Computed values

- InB₅N₆ in Amm2: PBE+D3(BJ) calculated direct band gap 0.929 eV
- indium(II) selenide (InSe), 2D sheet, both in-plane lattice constants changed by +0.75%: PW91 electron band mass 0.18 m₀
- TiFe in Pm-3m, (001) in-plane biaxial strain of +1.2%: PET-OMat-S (machine-learned potential) total energy per atom referenced to zero strain 4.386 meV/atom, average in-plane normal stress (+ tensile, − compressive) 4.495 GPa
- Ba3Hf2SnO9 in P4/mmm: PBE directional harmonic mean hole mass ⟨1/m_h*⟩⁻¹ 1.176 m₀
- Li₂SrTa₂Te₇ in I4/mmm: r2SCAN volume 29.1 A^3/atom
- CoB in Pnma, +1.2% uniaxial strain along [010]: PBE volume 7.8 A^3/atom [experimental value: unstrained CoB (Pnma): volume 7.86 Å³/atom (diffraction)]
- ordered GaTe₀.₂₅Se₀.₅S₀.₂₅ in P3m1, (0001) in-plane biaxial strain of +1.5%: HSE06 calculated direct band gap 1.082 eV
- NdMn₂B₂ in Fddd: PBE lattice parameter a 6.196 Å, lattice constant b 9.061 Å, cell parameter along the c axis 9.634 Å